[r2SCAN+rVV10] Zn5S2Se3 in Cm, Ga substituting for Zn (site 3 of 3), 1 in 15 (remark: doubtful: the moment doesn't fit the electron count, so bands are partly filled on this k-mesh): computed largest energy gap near the Fermi level = 1.625 eV, computed occupied-unoccupied gap = 0.000 eV; vs measured: ZnS0.4Se0.6 (alloy, F-43m): band gap 2.83 eV (film, optical transmittance)
[DFT (PBEsol)] GaAl3As2SbP in Pm, no. 6: formation energy per atom = -0.32 eV atom⁻¹
[HSE06 hybrid DFT] delta-Al3Ni2: density of electronic states g(E) within roughly 0.2 eV on either side of the Fermi level = 0.202 states/eV per atom
[HSE06+D3(BJ)] SnAsSe3 in R3m, sheet, 2 layers: computed E_g = 0.00 eV
[r2SCAN meta-GGA] Ti2PtPd in Cmmm: density of electronic states g(E) within roughly 0.4 eV on either side of the Fermi level = 1.054 states/eV per atom
[MS-B86bl] PtTe5 in Cmmm, no. 65 (remark: doubtful: it includes the strain energy of another functional's geometry): formation energy per atom = -0.17 eV atom⁻¹
[HSE06 hybrid DFT] barium uranate in Pbcm, no. 57, point defect F(i)^×, calculated in a cell of 24 atoms (remark: doubtful): computed largest energy gap near the Fermi level = 2.098 eV
[MACE-MPA-0 (machine-learned potential)] Hf5Ir3 in P63/mcm, no. 193, point defect Zr(Hf) (8-fold site), 1 out of 20: substitution energy = 0.22 eV
[HSE06 hybrid DFT] Hf3Ge2 in P4/mbm, no. 127, point defect Mn(Ge), 1 out of 12: density of electronic states g(E) within roughly 0.4 eV on either side of the Fermi level = 0.495 states/eV per atom, spin polarisation in the vicinity of the Fermi level = 7.62 %, highest spin moment of any atom = 3.890 μB
[HSE06 hybrid DFT] AlSiO3 in P-31m, (10-10) surface, 16.4 Å film: computed E_g = 5.11 eV
[HSE06 hybrid DFT] SrRhGe3 (100) in I4mm, no. 107, slab thickness = 4.4 Å (remark: doubtful: it includes the strain energy of another functional's geometry): surface formation energy = 0.94 J/m2
[r2SCAN meta-GGA] V3Mo3Sb2 in R32, no. 155, point defect Fe(Mo), 1 out of 12 (remark: doubtful): unit cell dimension a = 7.057 Å, lattice parameter c = 8.630 Å, average distance from the impurity site to the 14 nearest atoms = 2.894 Å, relative variation of the volume per atom = -0.343 %